Formula; Symmetry; System; Method; Remark; Result; experiment
Heusler Co₂MnGe; -; -; DFT-PBEsol; -; lattice constant a 5.655 Å; a = 5.743 Å (L2_1 full Heusler)
monoclinic Ba₂V₄Te₃O₁₈; #15; -; DFT-PBE; it relaxed far from the starting structure; formation energy -2.10 eV/atom; -
monoclinic Zn₂MoO₄(TeO₃); #4; on the r2SCAN structure; CAM-B3LYP; -; calculated least direct gap 7.88 eV; -
triclinic AgPd(IO₃)₃; #2; -; r2SCAN, corrected for spin-orbit coupling; -; calculated least direct gap 1.85 eV; -